According to r²SCAN, GePN3 [Cc] has a self-trapping energy EST of a hole of 0.33 eV and a hole polaron level above the VBM of 1.21 eV. According to r²SCAN, TiV6W5(001) [Immm] has an Ead of H using r²SCAN of -1.10 eV, a DFT-r2SCAN OH adsorption energy of -2.525 eV and a r²SCAN adsorption energy difference ΔE_H − ΔE_OH of 1.42 eV. According to r²SCAN, Pd13Si2(012) [P-1] has a WF of 4.8 eV. According to r²SCAN, DyZnPO(0001) [R-3m] (remark: 4f levels left out) has an ionization potential of 4.4 eV. According to GGA-PBEsol, La3Sn4 [Cmcm] has a G of 33 GPa and an E of 83 GPa. At the HSE level, YSbSe3 [P21/m] shows a calculated minimum vertical gap between the valence and conduction bands of 1.75 eV and a calculated E_gap with SO coupling of 1.27 eV. According to GGA-PBEsol, the (010) surface of Sc2Co3Ge5 [Cmc21] (no spin) has a surface energy of 1.2 J m⁻². According to r²SCAN, Ac5SnTe4 [I4/m] has an atomic volume of 38 Å³/atom. According to r²SCAN, alpha-Bi2Mo3O12 (metal: Li, role: anode) has an average potential for lithium uptake down to 0.05 V of 1.46 V, a lithium storage capacity with a lower cutoff voltage of 0.05 V of 896 mAh/g and a relative volume change upon reaction with lithium down to 0.05 V of 109 %. According to r2SCAN+rVV10, Ag2CdGeS4 [Pna2_1] has a ρ of 4.84 g/cc, an E_hull (compound itself excluded from the hull) of -12 meV/atom and an atomization energy per atom of 3.44 eV per atom. Experimentally, it has a density of 4.827 g/cm³ (orthorhombic, Pna2_1, X-ray density). At the r²SCAN level, the (110) surface of Mo4N3 [Imm2] shows a surface energy of 2.5 J m⁻². At the r²SCAN level, SrAlSiN3 [Cc] shows a ρ of 4.18 g/cc, an E_hull (compound itself excluded from the hull) of 5 meV/atom and an atomization energy per atom of 5.54 eV per atom. In the lab, SrAlSiN3 (orthorhombic, Cmc21) shows a density of 4.145 g/cm³ (calculated from X-ray cell). According to r²SCAN, V5Cr [Cmmm] has a maximum local moment m_max of 1.15 μ_B, a volume magnetization μ0M of 0.18 T, a magnitude of the spin polarisation P at the Fermi energy of 3 % and an energy of the lowest non-ferromagnetic order relative to the ferromagnetic state of -14 meV per magnetic atom. At the HSE level, orthorhombic perovskite TbScO3 (remark: 4f levels left out) shows a calculated band-gap energy of 6.3 eV. Experiment gives TbScO3 (Pnma) a band gap of 5.61 eV (film, ellipsometry). According to r2SCAN+rVV10, the (0001) surface of PtTe2 [P-3m1] has a surface energy of 0.3 J m⁻². According to HSE, K2Zn(NH2)4 [P2_1/c] has a calculated band-gap energy of 3.7 eV.